## Ta2VN3 (space group Pmn21)
PBE results
density: 12.27 g/cm³
mean distance to the nearest neighbour: 2.161 Å
lattice constant a: 2.905 Å
lattice constant b: 8.459 Å
lattice constant c: 5.009 Å
mean distance from the Ta site to its 6 nearest neighbours: 2.198 Å

## SbCoO₃ (space group R3)
PBE results
density: 6.255 g/cm³
mean distance to the nearest neighbour: 2.058 Å
lattice constant a: 5.386 Å
mean distance from the Co site to its 3 nearest neighbours: 2.036 Å

## titanium aluminum carbide 312 MAX phase
PBE results
density: 4.219 g/cm³
mean distance to the nearest neighbour: 2.235 Å
lattice constant a: 3.079 Å
lattice constant c: 18.66 Å
mean distance from the Ti site to its first shell of neighbours: 2.137 Å
observed: density = 4.25 g/cm³ (hexagonal), a = 3.07, c = 18.57 Å (MAX phase)

## Ge2In2O5 (space group P-3m1)
rev-vdW-DF2 results
density: 6.152 g/cm³
mean distance to the nearest neighbour: 2.252 Å
lattice constant a: 3.359 Å
lattice constant c: 12.56 Å
mean distance from the In site to its 3 nearest neighbours: 2.091 Å

## ReMoSTe3 (space group P3m1)
rVV10 results
density: 7.997 g/cm³
mean distance to the nearest neighbour: 2.661 Å
lattice constant a: 3.495 Å
lattice constant c: 13.68 Å
mean distance from the Re site to its 6 nearest neighbours: 2.742 Å

## ordered PbTi₀.₅Zr₀.₅O₃ (space group I4mm)
PBEsol results
density: 8.093 g/cm³
mean distance to the nearest neighbour: 2.050 Å
lattice constant a: 5.667 Å
lattice constant c: 8.298 Å
mean distance from the Zr site to its 6 nearest neighbours: 2.103 Å

## barium indium tantalate (Ba₂InTaO₆) (space group Fm-3m)
r2SCAN results
density: 7.703 g/cm³
mean distance to the nearest neighbour: 2.199 Å
lattice constant a: 8.314 Å
mean distance from the In site to its 6 nearest neighbours: 2.164 Å
observed: a = 8.296 Å

## ordered ZnSe₀.₅Te₀.₅ (space group P3m1)
LDA results
density: 5.818 g/cm³
mean distance to the nearest neighbour: 2.456 Å
lattice constant a: 4.074 Å
lattice constant c: 6.700 Å
mean distance from the Zn site to its 4 nearest neighbours: 2.502 Å

## SnPbTe₂ (space group Pmm2)
PBEsol results
density: 7.469 g/cm³
mean distance to the nearest neighbour: 3.151 Å
lattice constant a: 4.502 Å
lattice constant b: 6.370 Å
lattice constant c: 4.505 Å
mean distance from the Te site to its 6 nearest neighbours: 3.185 Å

## Bi2Te3-type indium(III) telluride (space group R-3m)
PBE+D3(BJ) results
density: 6.784 g/cm³
mean distance to the nearest neighbour: 2.950 Å
lattice constant a: 4.285 Å
lattice constant c: 28.29 Å
mean distance from the In site to its 6 nearest neighbours: 3.017 Å
observed: a = 4.27, c = 29.65 Å (tetradymite type, high-pressure phase); In2Te3 (F-43m): density = 5.75 g/cm³

## rock-salt lead telluride (space group Fm-3m), -1% uniaxial strain along [001]
PBE results
density: 7.916 g/cm³
mean distance to the nearest neighbour: 3.252 Å
shortest distance from Te to its first shell of neighbours: 3.252 Å
longest distance from Te to its first shell of neighbours: 3.286 Å
mean transverse strain: 0.051 %
observed: unstrained PbTe (altaite, Fm-3m): density = 8.164 g/cm³ (293 K)

## SnO (space group Pnma)
rVV10 results
density: 5.648 g/cm³
mean distance to the nearest neighbour: 2.163 Å
lattice constant a: 11.82 Å
lattice constant b: 3.427 Å
lattice constant c: 3.909 Å
mean distance from the O site to its 3 nearest neighbours: 2.184 Å
observed: SnO (tP4, P4/nmm): density = 6.45 g/cm³

## InCo₄Fe₂Ge (space group R-3m)
PBE results
density: 8.812 g/cm³
mean distance to the nearest neighbour: 2.448 Å
lattice constant a: 4.137 Å
lattice constant c: 20.40 Å
mean distance from the Ge site to its 8 nearest neighbours: 2.480 Å

## Pt3Mg3Sn2 (space group Pmm2)
PBE results
density: 10.22 g/cm³
mean distance to the nearest neighbour: 2.800 Å
lattice constant a: 3.425 Å
lattice constant b: 9.166 Å
lattice constant c: 4.635 Å
mean distance from the Mg site to its first shell of neighbours: 2.838 Å

## Zn₂CdOTe₂ (space group Cm)
r2SCAN results
density: 6.105 g/cm³
mean distance to the nearest neighbour: 2.254 Å
lattice constant a: 13.56 Å
lattice constant b: 4.056 Å
lattice constant c: 5.479 Å
β of the conventional cell: 111.7 °

## BiSn (space group Fm-3m)
r2SCAN results
density: 8.645 g/cm³
mean distance to the nearest neighbour: 3.157 Å
lattice constant a: 6.314 Å
mean distance from the Bi site to its 6 nearest neighbours: 3.157 Å